As measured, unstrained BeTe (F-43m) has a band gap of 2.8 eV (indirect). We ran N12-SX on wurtzite BeTe ((0001) biaxial strain, ε = +2.4%) and found that its theoretical E_g is 2.91 eV. We ran DFT-PBEsol on TaMo5 in Cmmm (+1% biaxial strain in the (001) plane) and found that its theoretical E_g is 0.00 eV. When Ga2 Ru1 (Fddd) at ambient pressure is measured, the optical gap is 0.85 eV (298 K). When Ga2 Ru1 in #70 (external pressure of 4.5 GPa) is calculated with revPBE0, the theoretical E_g is 1.26 eV. When Zr2CuGe in P4/mmm is calculated with DFT (LDA), the theoretical E_g is 0.00 eV. Measurements on HfSe2 (P-3m1) find a band gap of 1.1 eV. We ran DFT (LDA) on 1T-HfSe2 in #164 and found that its theoretical E_g is 0.35 eV. We ran GW (G₀W₀@PBE) on Hg1 Mg1 S2 in #156 and found that its theoretical E_g is 1.54 eV. When ScPtNiZn in I-4m2 is calculated with DFT-HSE06, the theoretical E_g is 0.00 eV. Experimentally, unstrained BaIn2O4 (monoclinic, P21/c) has a band gap of 2.8 eV (powder, diffuse reflectance). When BaIn2O4 in I41/amd (on the lattice of BaAu2O4) is calculated with r2SCAN+D3(BJ)-ATM, the theoretical E_g is 2.15 eV. When BaAgC2 in P4/mmm is calculated with DFT-PBEsol, the theoretical E_g is 0.00 eV. When Co2 Ge1 Si1 Y2 in #74 is calculated with DFT-HSE06, the theoretical E_g is 0.00 eV. In the lab, As2 Cd1 (I4122) shows a band gap of 1.0 eV (approximate value, crystalline). When As2 Cd1 in #33 is calculated with optB86b-vdW, the theoretical E_g is 0.85 eV. We ran rev-vdW-DF2 on As1 B1 In1 P1 in #25 and found that its theoretical E_g is 0.00 eV. When In3Ga2P4As in Imm2 (-1.5% biaxial strain in the (001) plane, other dimensions held) is calculated with DFT-HSE06, the theoretical E_g is 1.51 eV. We ran DFT-HSE06 on HfNbCN in P-6m2 and found that its theoretical E_g is 0.00 eV. We ran OFR2 on Ga5 In1 Sb6 in #156 and found that its theoretical E_g is 0.00 eV. We ran DFT-HSE06 on Au1 Ga1 Se1 Te1 in #9 (remark: doubtful: it relaxed to a cell whose proportions differ from the given one's by over 8%) and found that its theoretical E_g is 1.00 eV.